CoCrP2 (001) surface (space group P2_1/m), thickness t = 17.3 Å by HSE06 hybrid DFT → electronic density of states near the Fermi level (within about 0.2 eV) 0.437 states/eV per atom
NbW3Mo2 (110) surface (space group P4/mmm), thickness t = 8.9 Å by PET-OMat-S (machine-learned potential) → surface energy per unit area 2.92 J/m2
KAsF6 (010) surface (space group C2/m), thickness t = 11.5 Å by DFT-LDA → EA 4.22 eV
ZrW2MoSe7S (space group Pm) by HSE06+D3(BJ) (remark: doubtful: it includes the strain energy of another functional's geometry) → excess enthalpy over a mechanical mixture of Pmm2 ZrW2MoS8 and Pmm2 ZrW2MoSe8 8.413 meV atom⁻¹
MnAsS4 (space group C2/m), sheet, 1 layer by DFT-LDA (remark: doubtful: it includes the strain energy of another functional's geometry) → formation energy per atom -0.37 eV atom⁻¹
GdNbO4 (space group C2/c), point defect Cu_Nb, 25% Cu substitution by DD-PBE0 → calculated largest Eg near the Fermi energy 2.494 eV, calculated energy gap between occupied and unoccupied states 1.781 eV, net spin magnetic moment per cell 26 μ_B, maximum spin magnetic moment on a single atom 6.926 μ_B [lab value: undoped GdNbO4 (monoclinic fergusonite, C2/c): band gap 4.93 eV (powder, UV-vis diffuse reflectance)]
YSc2ZrSb2 (space group I4mm), neutral point defect V_Y, supercell size: 30 atoms by HSE06 hybrid DFT → electronic density of states near the Fermi level (within about 0.4 eV) 0.753 states/eV per atom
LaCoIrGe2 (100) surface (space group I-4m2), thickness t = 6.1 Å by r2SCAN meta-GGA → electronic density of states near the Fermi level (within about 0.2 eV) 0.550 states/eV per atom
BiRhBr6 (space group C2), two-dimensional crystal, number of layers: 2 by rVV10 → energy of cleavage 0.26 J/m2
InAlSe3 (space group Cc) by r2SCAN meta-GGA → crystallographic density Dx 4.570 g cm⁻³, average nearest-neighbor distance 2.407 Å, lattice parameter a 6.990 Å, b-axis length 12.06 Å, c-axis lattice parameter 7.010 Å, conventional unit-cell parameter β 111.3 °
Ba3RuFe2O9 (space group P-3m1) by DFT (PBEsol) → elastic constant C13 85.46 GPa, elastic constant C33 300.6 GPa, elastic constant C44 78.94 GPa, maximum spin magnetic moment on a single atom 2.949 μ_B, Poisson's ratio (Hill) 0.264, longitudinal sound velocity vl (polycrystalline) 6.280 km s⁻¹
Ti5Co3 (space group P6_3/mcm), neutral point defect V_Ti (8-fold site), in the cobalt-rich limit, using a cell of 32 atoms by r2SCAN+rVV10 → defect formation enthalpy ΔHf 1.19 eV